trigonal silver lead iridium fluoride AgPbIrF$_{6}$ [P312]
functional: r2SCAN meta-GGA
volume: 16.2 Å³ per atom

Tl4CuInTe4 [I222]
functional: r2SCAN+rVV10
volume: 33.5 Å³ per atom

tetragonal intermetallic HfV$_{2}$Ga$_{4}$ [I4/mmm]
functional: r2SCAN meta-GGA
volume: 15.1 Å³ per atom

tetragonal rhenium silicide Re$_{2}$Si [I4/mmm]
functional: GGA-PBE
volume: 13.7 Å³ per atom

rhombohedral thallium iron chloride TlFeCl$_{6}$ [R-3]
functional: r2SCAN+U+rVV10
volume: 23.3 Å³ per atom

orthorhombic MnOF [Pnma]
functional: r2SCAN+U
volume: 12.8 Å³ per atom

tetragonal La$_{4}$Si$_{2}$Bi [I-42d]
functional: r2SCAN meta-GGA
volume: 30.9 Å³ per atom

CuNb4N5 [P-6m2]
functional: r2SCAN meta-GGA
volume: 11.4 Å³ per atom

orthorhombic nickel gallium germanide Ni$_{5}$Ga$_{3}$Ge$_{2}$ [Cmcm]
functional: r2SCAN meta-GGA
volume: 12.8 Å³ per atom

CrMnB2 [Pmc21]
functional: GGA-PBE
volume: 8.4 Å³ per atom

trigonal intermetallic Li$_{3}$LuBi$_{2}$ [P-3m1]
functional: HSE06 hybrid DFT
volume: 22.0 Å³ per atom

BiNbO4 [P-1]
functional: r2SCAN meta-GGA
volume: 13.8 Å³ per atom
measured: volume = 13.55 Å³/atom (diffraction)

BaFeO3 [P-3m1]
functional: r2SCAN+U
volume: 12.8 Å³ per atom
measured: BaFeO3 (R3m): volume = 13.08 Å³/atom (293 K, diffraction)

orthorhombic cesium rubidium chromium oxide Cs$_{2}$RbCrO$_{4}$ [Pmmn]
functional: r2SCAN+U
volume: 22.5 Å³ per atom

rhombohedral lithium iron molybdenum oxide LiFe$_{2}$MoO$_{6}$ [R3]
functional: r2SCAN meta-GGA
volume: 10.2 Å³ per atom

rhombohedral magnesium mercury fluoride Mg$_{2}$HgF$_{6}$ [R3]
functional: HSE06 hybrid DFT
volume: 13.1 Å³ per atom

monoclinic tantalum molybdenum oxide TaMo$_{2}$O$_{6}$ [Pc]
functional: r2SCAN+U
volume: 11.9 Å³ per atom

rhombohedral YBiPoSe$_{2}$ [R3m]
functional: optB86b-vdW
volume: 30.4 Å³ per atom

NbSiSe4Br4 [P-1]
functional: r2SCAN meta-GGA
volume: 33.2 Å³ per atom

monoclinic intermetallic NaSr$_{2}$Cd$_{2}$Bi$_{4}$ [C2/m]
functional: DFT-LDA
volume: 29.4 Å³ per atom

orthorhombic CdGeP$_{2}$ [Pna2$_{1}$]
functional: r2SCAN+D4
volume: 22.2 Å³ per atom
measured: CdGeP2 (I-42d): volume = 22.15 Å³/atom (diffraction)

cubic Si$_{15}$H$_{4}$ [F-43m]
functional: GGA-PBE
volume: 17.9 Å³ per atom

monoclinic As$_{2}$O$_{3}$ [C2]
functional: r2SCAN+D4
volume: 16.8 Å³ per atom
measured: As2O3 (P21/c): volume = 16.56 Å³/atom (diffraction)

tetragonal gold gallium chloride AuGaCl$_{4}$ [P-42c]
functional: r2SCAN meta-GGA
volume: 28.9 Å³ per atom

rhombohedral europium manganese sulfide Eu$_{7}$Mn$_{2}$S$_{10}$ [R-3m]
functional: GGA-PBE
volume: 25.4 Å³ per atom

NbGa4 [Cm]
functional: r2SCAN meta-GGA
volume: 17.1 Å³ per atom

CaLaFeO4 [P4/nmm]
functional: r2SCAN+U
volume: 13.1 Å³ per atom

monoclinic iron cobalt phosphide Fe$_{5}$Co$_{3}$P$_{4}$ [Pm]
functional: r2SCAN meta-GGA
volume: 10.9 Å³ per atom

cubic sodium beryllium boride NaBe$_{2}$B [Fm-3m]
functional: r2SCAN meta-GGA
volume: 9.7 Å³ per atom

Cs2Ni2As2O3(AsO4)2 [P1]
functional: r2SCAN+U
volume: 17.8 Å³ per atom

MgTaRu2 [Fm-3m]
functional: GGA-PBE
volume: 15.3 Å³ per atom

Al3BiO6 [#147]
functional: r2SCAN+rVV10
volume: 11.3 Å³ per atom